First-principles data

Crystal, Space group, System, experiment, Theory, Cell volume per atom [Å³/atom]
FeB, Pnma, -1% uniaxial strain along [001], "unstrained FeB (Pnma): volume = 8.23 Å³/atom (300 K, diffraction)", PBEsol, 7.7
Ge2STe, Cm, +2.4% uniaxial strain along [100], -, PBE, 25.2